{"compound": "In₂GeSiO₇", "space_group": "Cm", "method": "DFT (PBEsol)", "energy of formation [eV per atom]": -2.03}
{"compound": "CsCrAsPTe₇", "space_group": "P1", "method": "DFT-LDA", "largest spin moment on one atom [μB]": 2.812}
{"compound": "WMoS₄", "system": "neutral point defect S_Mo in a sheet, 36-atom cell, chemical potentials of the pure elements", "method": "DFT (PBE)", "defect formation energy [eV]": 6.18}
{"compound": "orthorhombic tridymite (silica)", "space_group": "C222₁", "experimental value": "SiO2 (P42/mnm): optical gap = 8.75 eV (single crystal, 290 K, optical absorption threshold)", "method": "HSE06@PBE", "computed smallest direct gap [eV]": 7.428}
{"compound": "InNbC₂", "space_group": "P6₃mc", "system": "point defect P_C (next to 3 In and 1 Nb), 1/16 substitution", "method": "DFT (PBEsol)", "lattice constant a [Å]": 3.551, "lattice constant c [Å]": 11.41, "mean distance from the doped site to its 4 nearest neighbours [Å]": 2.425, "change in volume per atom [%]": 2.404}
{"compound": "Ga4SeS3", "space_group": "Cm", "system": "sheet, 1 layer", "method": "PBE0@PBE", "computed smallest direct gap [eV]": 4.058}
{"compound": "Nb₂OC", "space_group": "Imm2", "system": "neutral point defect Va_O, 36-atom cell, chemical potentials of the pure elements", "method": "DFT (PBEsol)", "defect formation energy [eV]": 5.48}
{"compound": "gallium niobate (001)", "space_group": "C2/m", "system": "t_film = 12.6 Å", "method": "DFT (PBEsol)", "surface energy [J/m²]": 0.68}
{"compound": "CaAgCoAs₂", "space_group": "I-4m2", "method": "DFT (PBEsol)", "remark": "not the ground state", "lattice constant a [Å]": 4.142, "lattice constant c [Å]": 10.60, "density [g/cm³]": 6.513, "mean distance to the nearest neighbour [Å]": 2.627, "shortest distance between two atoms [Å]": 2.485}
{"compound": "NaSrAs (10-10)", "space_group": "P-62m", "system": "t_film = 6.7 Å", "method": "DFT (PBEsol)", "electron affinity [eV]": 2.66}
{"compound": "AgAl", "space_group": "P-6m2", "method": "DFT (r2SCAN)", "density of states within about 0.2 eV of the Fermi level [states/eV per atom]": 0.217, "mean Fermi velocity [10⁵ m/s]": 10.39}
{"compound": "In₆Ga₂PAs₇", "space_group": "Pm", "system": "neutral point defect Liᵢ, 32-atom cell, chemical potentials of the pure elements", "method": "DFT (r2SCAN)", "remark": "doubtful", "defect formation energy [eV]": -0.04}
{"compound": "hexagonal gadolinia (0001)", "system": "t_film = 5.8 Å", "experimental value": "Gd2O3 (Ia-3): electron affinity = 2.5 eV", "method": "DFT (PBEsol)", "electron affinity [eV]": 2.91}
{"compound": "1T-SnSSe", "system": "2D slab, 3-layer slab", "method": "DFT-LDA", "remark": "doubtful", "ionization potential [eV]": 5.91}
{"compound": "Zr2CuSe4", "space_group": "Fd-3m", "method": "DFT (r2SCAN)", "remark": "doubtful: it includes the strain energy of another functional's geometry", "energy of formation [eV per atom]": -1.30}
{"compound": "Ge₅Si (11-20)", "space_group": "P3m1", "system": "slab thickness 8.1 Å, H-passivated", "method": "hybrid DFT (HSE06)", "computed smallest direct gap [eV]": 1.888}